First-principles data

Compound, Space group, Method, Remark, Largest local magnetic moment (spin contribution) [Bohr magnetons], measured
VFeO4-II, -, RPBE, not the ground state, 3.984, "VFeO4 (P-1): ordered moment 4.51 μB (for Fe, the largest of three sites, along the ellipse's major axis, at 2 K, by neutron diffraction)"
AlInCo3O6, "Cm, No. 8", r²SCAN, -, 2.600, -
NiCoMg8O10, "P1, No. 1", PBE+U, -, 2.700, -
MnGeN2, "P3m1, No. 156", HSEsol, not the ground state, 4.255, "MnGeN2 (Pna21): ordered moment 3.5 μB (for Mn, 298 K)"